Simulation summary

AlNa₃As₂ (Ibam) by HSE06+SOC → calculated maximum gap around the Fermi energy 1.607 eV, calculated E_LUMO − E_HOMO 1.607 eV
ilmenite-type MgGeO3 (R-3) by M05 → calculated maximum gap around the Fermi energy 7.222 eV, calculated E_LUMO − E_HOMO 7.222 eV [experiment: MgGeO3 (Pbca): optical gap 5.68 eV (polycrystal, 295 K, diffuse reflectance)]
Zn₃PBrI₂ (Pm), neutral I vacancy (V_I) (3-fold site), cell size N_atoms = 28 by r2SCAN+D3(BJ)-ATM → calculated maximum gap around the Fermi energy 0.743 eV, calculated E_LUMO − E_HOMO 0.743 eV
Sb₃O₄Cl (P2/c) by RS-DDH → calculated maximum gap around the Fermi energy 4.470 eV, calculated E_LUMO − E_HOMO 4.470 eV
6H-ZnS, substitutional Re on the Zn site (Re_Zn) (site 1 of 3), site fraction 1/18 by DFT (LDA) (remark: doubtful: the moment doesn't fit the electron count, so bands are partly filled on this k-mesh) → calculated maximum gap around the Fermi energy 0.965 eV, calculated E_LUMO − E_HOMO 0.000 eV [experiment: undoped ZnS (6H, P63mc): band gap 3.84 eV]
geikielite (TiMgO₃) (R-3), substitutional Pd on the Mg site (Pd_Mg), site fraction 1/8 by LDA+U (remark: doubtful) → calculated maximum gap around the Fermi energy 1.234 eV [experiment: undoped TiMgO3 (R-3): band gap 3.7 eV (298 K)]
CaInClBr2 (Cmcm) by RS-DDH → calculated maximum gap around the Fermi energy 4.742 eV, calculated E_LUMO − E_HOMO 4.742 eV
ordered AlP₀.₅As₀.₅ (Pmm2), substitutional Sb on the As site (Sb_As) (site 3 of 3), site fraction 1/6 by hybrid DFT (HSE06) → calculated maximum gap around the Fermi energy 1.817 eV, calculated E_LUMO − E_HOMO 1.817 eV
ZrSrO₃ (Pnma), substitutional Ag on the Zr site (Ag_Zr), site fraction 1/8 by BEEF-vdW (remark: doubtful) → calculated maximum gap around the Fermi energy 2.626 eV
ordered MoS₁.₄Se₀.₂Te₀.₄, two-dimensional crystal by hybrid DFT (HSE06) → calculated maximum gap around the Fermi energy 1.971 eV, calculated E_LUMO − E_HOMO 1.971 eV
ordered Cd₀.₇₅Zn₀.₂₅S₀.₁₂₅Se₀.₈₇₅ (P3m1), neutral Zn on the Cd site (Zn_Cd) (site 3 of 6), cell size N_atoms = 48 by hybrid DFT (HSE06) → calculated maximum gap around the Fermi energy 1.599 eV, calculated E_LUMO − E_HOMO 1.599 eV
MgKCl₃ (P4/mbm), neutral Cl vacancy (V_Cl) (4-fold site), cell size N_atoms = 40 by hybrid DFT (HSE06) → calculated maximum gap around the Fermi energy 4.154 eV, calculated E_LUMO − E_HOMO 1.139 eV, total spin moment per cell 1 Bohr magnetons, largest on-site spin moment 0.063 Bohr magnetons
AuLaOS (Cmme) by hybrid DFT (HSE06) → calculated maximum gap around the Fermi energy 1.606 eV, calculated E_LUMO − E_HOMO 1.606 eV
BaSrS2O8 (P-3m1) by DD-RSH-CAM → calculated maximum gap around the Fermi energy 9.949 eV, calculated E_LUMO − E_HOMO 9.949 eV
NiAs-type MgTe (P63/mmc), Au substituting for Mg, 1 in 24 by DFT (r2SCAN) → calculated maximum gap around the Fermi energy 1.034 eV, calculated E_LUMO − E_HOMO 0.000 eV [experiment: undoped MgTe (phase not stated): band gap 3.49 eV]
3R-AlCuO₂, substitutional W on the Al site (W_Al), site fraction 1/13 by hybrid DFT (HSE06) → calculated maximum gap around the Fermi energy 2.033 eV, calculated E_LUMO − E_HOMO 2.033 eV, total spin moment per cell 3 Bohr magnetons, largest on-site spin moment 1.649 Bohr magnetons
Rb2ZnP2Se6 (P-1) by N12-SX → calculated maximum gap around the Fermi energy 2.841 eV, calculated E_LUMO − E_HOMO 2.841 eV
Cd3HgS3Se (Amm2), neutral Hg-on-Se antisite, 32-atom cell by hybrid DFT (HSE06) (remark: doubtful: the moment doesn't fit the electron count, so bands are partly filled on this k-mesh) → calculated maximum gap around the Fermi energy 1.510 eV, calculated E_LUMO − E_HOMO 0.000 eV, total spin moment per cell 1.5 Bohr magnetons, largest on-site spin moment 0.165 Bohr magnetons
β-Al2TiO5 (Cmcm), Cd substituting for Al, 1 in 12 by HISS → calculated maximum gap around the Fermi energy 3.938 eV, calculated E_LUMO − E_HOMO 1.295 eV, total spin moment per cell 1 Bohr magnetons, largest on-site spin moment 0.290 Bohr magnetons
Ca₂SrN₂ (P-3m1) by evGW0@PBEsol → calculated maximum gap around the Fermi energy 2.433 eV, calculated E_LUMO − E_HOMO 2.433 eV
CuAuK₄As₂ (C2/m), neutral Cu interstitial (Cuᵢ), cell size N_atoms = 32 by hybrid DFT (HSE06) → calculated maximum gap around the Fermi energy 1.422 eV, calculated E_LUMO − E_HOMO 0.000 eV
AlIn₂P₃ (C222), neutral P on the In site (P_In) (site 2 of 3), cell size N_atoms = 48 by DD-r2SCANH → calculated maximum gap around the Fermi energy 1.121 eV, calculated E_LUMO − E_HOMO 0.998 eV
ordered GaSe₀.₂₅S₀.₇₅ (P-6m2) by DD-RSH-CAM → calculated maximum gap around the Fermi energy 2.541 eV, calculated E_LUMO − E_HOMO 2.541 eV
YbBr₂ (Pbca) by hybrid DFT (HSE06) (remark: doubtful: two programs disagree under PBEsol) → calculated maximum gap around the Fermi energy 3.142 eV, calculated E_LUMO − E_HOMO 3.142 eV